| Formula | Space group | System | Method | Remark | Result | measured |
|---|---|---|---|---|---|---|
| ordered Sn0.3125Ge0.375Si0.3125 | P1, triclinic | - | HSE06 | - | theoretical maximum bandgap in the neighbourhood of the Fermi energy 0.371 eV; theoretical energy of the lowest unoccupied state relative to the highest occupied state 0.371 eV | - |
| ordered In0.2Ga0.8Sb | I-4, tetragonal | Hg_{Ga} center, 1 of 12 replaced | HSE06 | - | theoretical maximum bandgap in the neighbourhood of the Fermi energy 0.398 eV; theoretical energy of the lowest unoccupied state relative to the highest occupied state 0.000 eV | - |
| Sc2InN3 (scandium indium nitride) | Pmmm, orthorhombic | Al_{In} center, 1 of 4 replaced | HISS | - | theoretical maximum bandgap in the neighbourhood of the Fermi energy 2.444 eV; theoretical energy of the lowest unoccupied state relative to the highest occupied state 2.444 eV | - |
| ordered Ga0.8Al0.2N | Imm2, orthorhombic | - | MVS | - | theoretical maximum bandgap in the neighbourhood of the Fermi energy 2.885 eV; theoretical energy of the lowest unoccupied state relative to the highest occupied state 2.885 eV | Ga0.8Al0.2N (alloy, P63mc): optical gap 3.88 eV (film, n-type, on sapphire, from transmission cut-off near 320 nm, nominal composition, optical transmission) |
| ordered ZnGe0.5Si0.5P2 | I-4, tetragonal | Sn_{Si} center, 1 of 4 replaced | r2SCAN | - | theoretical maximum bandgap in the neighbourhood of the Fermi energy 1.437 eV; theoretical energy of the lowest unoccupied state relative to the highest occupied state 1.437 eV | - |
| Na2BaMgP2O8 | P-3, trigonal | N_{O} center (5-fold site), 1 of 24 replaced | TM | - | theoretical maximum bandgap in the neighbourhood of the Fermi energy 3.858 eV; theoretical energy of the lowest unoccupied state relative to the highest occupied state 0.000 eV | - |
| ilmenite-type magnesium metagermanate | - | Ru_{Ge} center, 1 of 8 replaced | DD-r²SCANH | doubtful | theoretical maximum bandgap in the neighbourhood of the Fermi energy 3.859 eV | undoped MgGeO3 (Pbca): optical gap 5.68 eV (polycrystal, 295 K, diffuse reflectance) |
| K2TlAsCl6 | R3, rhombohedral | - | GW (G₀W₀@PBEsol) | - | theoretical maximum bandgap in the neighbourhood of the Fermi energy 3.572 eV; theoretical energy of the lowest unoccupied state relative to the highest occupied state 3.572 eV | - |
| YSc5InN7 (yttrium scandium indium nitride) | R3m, rhombohedral | - | PBEsol | - | theoretical maximum bandgap in the neighbourhood of the Fermi energy 0.232 eV; theoretical energy of the lowest unoccupied state relative to the highest occupied state 0.232 eV | - |
| RbK4CuO2Se | P4/mmm, tetragonal | Cs_{Rb} center, 1 of 4 replaced | HSE06 | doubtful | theoretical maximum bandgap in the neighbourhood of the Fermi energy 2.602 eV | - |
| SnTiO3 (tin titanium oxide) | P-1, triclinic | Pb_{Sn} center, 1 of 6 replaced | LDA | - | theoretical maximum bandgap in the neighbourhood of the Fermi energy 2.299 eV; theoretical energy of the lowest unoccupied state relative to the highest occupied state 2.299 eV | undoped SnTiO3 (R-3): band gap 1.82 eV (powder, diffuse reflectance) |
| Zn6S3Se2Te | P3m1, trigonal | - | PBEsol | - | theoretical maximum bandgap in the neighbourhood of the Fermi energy 0.218 eV; theoretical energy of the lowest unoccupied state relative to the highest occupied state 0.218 eV | - |
| Ba2CN2Br2 | C2/m, monoclinic | neutral V_{Ba} center, supercell size: 28 atoms | HSEsol | - | theoretical maximum bandgap in the neighbourhood of the Fermi energy 3.918 eV; theoretical energy of the lowest unoccupied state relative to the highest occupied state 0.529 eV; cell spin magnetic moment 2 Bohr magnetons; max. atomic spin moment m_s 0.407 Bohr magnetons | - |
| HfPt2S3Se3 | P3m1 | - | r²SCAN-L | - | theoretical maximum bandgap in the neighbourhood of the Fermi energy 0.540 eV; theoretical energy of the lowest unoccupied state relative to the highest occupied state 0.540 eV | - |
| Zr2Br5Cl | Amm2 | - | vdW-DF3-opt1 | - | theoretical maximum bandgap in the neighbourhood of the Fermi energy 1.107 eV; theoretical energy of the lowest unoccupied state relative to the highest occupied state 0.000 eV | - |
| trigonal lutetium(III) hydride | - | neutral V_{H} center (next to 6 H and 3 Lu), supercell size: 24 atoms | HSE06 | doubtful: the moment doesn't fit the electron count, so bands are partly filled on this k-mesh | theoretical maximum bandgap in the neighbourhood of the Fermi energy 0.278 eV; theoretical energy of the lowest unoccupied state relative to the highest occupied state 0.000 eV; cell spin magnetic moment 0.750 Bohr magnetons; max. atomic spin moment m_s 0.043 Bohr magnetons | - |
| Pt3SnSeS7 | Cm | neutral S vacancy (site 4 of 7), 24-atom cell | HSE06+D3(BJ) | - | theoretical maximum bandgap in the neighbourhood of the Fermi energy 0.576 eV; theoretical energy of the lowest unoccupied state relative to the highest occupied state 0.576 eV | - |
| Rb2NbSeCl5 | I4mm, tetragonal | W_{Nb} center, 1 of 4 replaced | HSE06 | doubtful | theoretical maximum bandgap in the neighbourhood of the Fermi energy 1.853 eV | - |
| ordered In0.5Ga0.5P0.75As0.25 | Fmm2, orthorhombic | Al_{Ga} center, 1 of 8 replaced | GW (G₀W₀@r²SCAN) | - | theoretical maximum bandgap in the neighbourhood of the Fermi energy 1.596 eV; theoretical energy of the lowest unoccupied state relative to the highest occupied state 1.596 eV | - |
| ordered Mg0.75Zn0.25O | Cm, monoclinic | - | DD-PBE0 | - | theoretical maximum bandgap in the neighbourhood of the Fermi energy 5.764 eV; theoretical energy of the lowest unoccupied state relative to the highest occupied state 5.764 eV | - |
| Ca3SiO | Imma, orthorhombic | Pt_{Ca} center (11-fold site), 1 of 18 replaced | r²SCAN+rVV10 | - | theoretical maximum bandgap in the neighbourhood of the Fermi energy 0.336 eV; theoretical energy of the lowest unoccupied state relative to the highest occupied state 0.000 eV | undoped Ca3SiO (Imma): band gap 0.87 eV (powder, diffuse reflectance) |
| half-Heusler VCoGe | - | As_{Ge} center, 1 of 8 replaced | rev-vdW-DF2 | - | theoretical maximum bandgap in the neighbourhood of the Fermi energy 0.724 eV; theoretical energy of the lowest unoccupied state relative to the highest occupied state 0.000 eV | - |
| palmierite-type strontium orthovanadate | - | Al_{V} center, x_Al = 25% | TASK | doubtful: the cell's symmetry or starting geometry may have kept it from a lower structure | theoretical maximum bandgap in the neighbourhood of the Fermi energy 3.813 eV; theoretical energy of the lowest unoccupied state relative to the highest occupied state 0.000 eV | undoped Sr3V2O8 (R-3m): band gap 3.75 eV (powder, UV-vis diffuse reflectance) |
| CsAlSe2 (cesium aluminum selenide) | Ama2, orthorhombic | Pb_{Al} center, 1 of 8 replaced | r²SCAN0 | - | theoretical maximum bandgap in the neighbourhood of the Fermi energy 2.341 eV; theoretical energy of the lowest unoccupied state relative to the highest occupied state 1.922 eV; cell spin magnetic moment 1 Bohr magnetons; max. atomic spin moment m_s 0.225 Bohr magnetons | - |